DFT results

formula; symmetry; case; measured; method; remark; V/N [Å³/atom]
VTeS; P2/m; spins alternating (010) planes; -; rVV10; -; 21.9
3R-Lu2CCl2; -; at 2 GPa; -; r²SCAN+D3(BJ); -; 19.3
BaMoPO6; #149; -; -; N12; -; 13.4
Cd3In; #221; +2.4% biaxial strain in the (001) plane; -; SevenNet-l3i5 (machine-learned potential); -; 24.4
Ag8Al; I4/mmm; -; -; GGA-PBEsol; -; 16.4
Ba2IrAu; #160; -; -; LDA; -; 34.5
ordered MoS0.5Se1.5; #8; at 1.5 GPa; -; rev-vdW-DF2; -; 19.7
B-tantalum pentoxide; -; +1.5% uniaxial strain along [100]; unstrained Ta2O5 (Pmmm): volume = 12.73 Å³/atom (diffraction); WC; -; 11.9
VW3; #71; -1.6% biaxial strain in the (010) plane; -; GGA-PBEsol; -; 14.8
Pd3Al; #225; -; -; PET-MAD-S 1.6 (machine-learned potential); -; 14.7
HgTaNi2; #123; -; -; SevenNet-l3i5 (machine-learned potential); -; 15.3
NbVReMoB4; #38; +1% biaxial strain in the (100) plane; -; r²SCAN; -; 10.3
SrLaFeSnO6; #7; -; -; r²SCAN+rVV10; not the ground state; 12.7
Nb3VAu2; C2/m; -; -; r²SCAN+rVV10; -; 16.7
Ag2Au5; #166; -; -; PET-OMat-S (machine-learned potential); -; 17.9
MgZnSSe; R3m; -2% biaxial strain in the (10-10) plane; -; AM05; -; 22.4
In5AlN3As3; #156; -; -; GGA-PBEsol; -; 20.3
C8H7Cl4N2O2; #11; -; volume = 11.99 Å³/atom (100 K, diffraction); HSE06+D3(BJ); -; 11.9
CoAgAl2; #225; -; -; PET-OMat-S (machine-learned potential); -; 14.0
SrWF6; #166; -; -; LDA; -; 12.5
Ta3W3Mo2; #71; +1.2% uniaxial strain along [001]; -; EAM (force field); -; 16.6
NbSn3S2Se6; #156; -; -; r²SCAN+rVV10; -; 24.6
SrSO; #44; -; -; r²SCAN; -; 21.1
cadmium selenide; #136; +4.5% biaxial strain in the (100) plane; unstrained CdSe (P63mc): volume = 28.05 Å³/atom (diffraction); r²SCAN; -; 30.5